hexagonal InAlO3 (indium aluminum oxide) [#194], biaxial ε_∥ = +1.5%, (0001) plane by r²SCAN → lattice constant a 3.302 Å, lattice constant c 11.73 Å, density 5.692 g/cm³, mean distance to the nearest neighbour 1.937 Å, shortest distance from O to its first shell of neighbours 1.865 Å, longest distance from O to its first shell of neighbours 1.906 Å
InCl [Cmcm], -1.2% uniaxial strain along [010] by PBEsol → lattice constant a 4.254 Å, lattice constant b 11.75 Å, lattice constant c 4.386 Å, density 4.553 g/cm³, mean distance to the nearest neighbour 2.818 Å, shortest distance from In to its first shell of neighbours 2.818 Å [lab value: unstrained InCl (Cmcm): density 4.18 g/cm³ (red form)]
monoclinic ordered Sn1.5Ge1.5N4 [#6], biaxial ε_∥ = -2%, (001) plane by PBEsol → lattice constant a 8.103 Å, lattice constant b 3.177 Å, lattice constant c 8.512 Å, density 5.872 g/cm³, mean distance to the nearest neighbour 1.888 Å, shortest distance from Ge to its first shell of neighbours 1.821 Å
orthorhombic SrMgCr4O8 (strontium magnesium chromium oxide) [#44] by PBE+U → lattice constant a 7.636 Å, lattice constant b 9.314 Å, lattice constant c 5.477 Å
rhombohedral intermetallic RhCo4 [#166] by PBEsol → lattice constant a 2.531 Å, lattice constant c 30.36 Å, density 10.02 g/cm³, mean distance to the nearest neighbour 2.447 Å, shortest distance from Co to its first shell of neighbours 2.427 Å, longest distance from Co to its first shell of neighbours 2.586 Å
orthorhombic BaTiO3, [001] axis strained uniaxially by -1.5% by PBEsol → lattice constant a 3.983 Å, lattice constant b 5.677 Å, lattice constant c 5.621 Å, density 6.093 g/cm³, mean distance to the nearest neighbour 2.076 Å, shortest distance from O to its first shell of neighbours 1.879 Å [lab value: BaTiO3 (Amm2): a = 3.99, b = 5.669, c = 5.682 Å (diffraction, on the paper's own axes); unstrained BaTiO3 (perovskite, P4mm): density 6 g/cm³ (approximate)]
tetragonal NdCo4B4 (neodymium cobalt boride) [#86] by PBE → lattice constant a 7.055 Å, lattice constant c 3.795 Å [lab value: a = 7.05 Å (298 K)]
rhombohedral Ba2BiTaO6 by PBE → lattice constant a 6.148 Å, lattice constant c 14.85 Å, density 7.796 g/cm³, mean distance to the nearest neighbour 2.196 Å